Comparing methods with experiment: volume

C8H10N4O2 (P-1)
- calculated, r²SCAN+rVV10: 8.76 Å³/atom
- measured: 9.68 Å³/atom (diffraction)

BaLaGaO4 (P212121)
- calculated, r2SCAN: 15.36 Å³/atom
- calculated, HSE06: 15.32 Å³/atom
- calculated, r²SCAN+rVV10: 15.21 Å³/atom
- measured: 15.42 Å³/atom (diffraction)

AgAl2OCl5 (Pbca)
- calculated, r2SCAN: 25.29 Å³/atom
- measured: 24.83 Å³/atom (diffraction)

CsSmMnSe3 (Cmcm)
- calculated, r2SCAN: 32.09 Å³/atom
- calculated, PBE: 32.43 Å³/atom
- calculated, r²SCAN+rVV10: 31.03 Å³/atom
- measured: 31.32 Å³/atom (153 K, diffraction)

NaAlSiO4 (Pca21)
- calculated, r2SCAN: 13.13 Å³/atom
- calculated, r²SCAN+rVV10: 12.92 Å³/atom
- measured: 13.26 Å³/atom (diffraction)

C10H8I3N2Sb (P-1)
- calculated, r²SCAN+rVV10: 15.04 Å³/atom
- measured: 15.10 Å³/atom (100 K, diffraction)

RbLiNd2Mo4O16 (C2/c)
- calculated, r2SCAN: 14.13 Å³/atom
- measured: 14.05 Å³/atom (diffraction)

C10H7ClN2O2 (P21)
- calculated, r²SCAN+rVV10: 10.06 Å³/atom
- measured: 10.80 Å³/atom (296 K, diffraction)

C2H6ClN5 (P212121)
- calculated, r²SCAN+rVV10: 9.71 Å³/atom
- measured: 11.10 Å³/atom (233 K, diffraction)
- measured: 10.23 Å³/atom (293 K, diffraction)

Na3Ca3AlAs4 (P63mc)
- calculated, r²SCAN+rVV10: 24.68 Å³/atom
- calculated, HSE06: 25.12 Å³/atom
- calculated, r2SCAN: 24.98 Å³/atom
- measured: 25.07 Å³/atom (diffraction)

K2LiVO4 (C2/m)
- calculated, the RPA on the volume (on r²SCAN's orbitals): 15.07 Å³/atom
- calculated, PBE: 15.88 Å³/atom
- calculated, r2SCAN: 15.02 Å³/atom
- measured: 15.24 Å³/atom (diffraction)

C7H9NO (Pc)
- calculated, r²SCAN+rVV10: 8.43 Å³/atom
- measured: 8.97 Å³/atom (105 K, diffraction)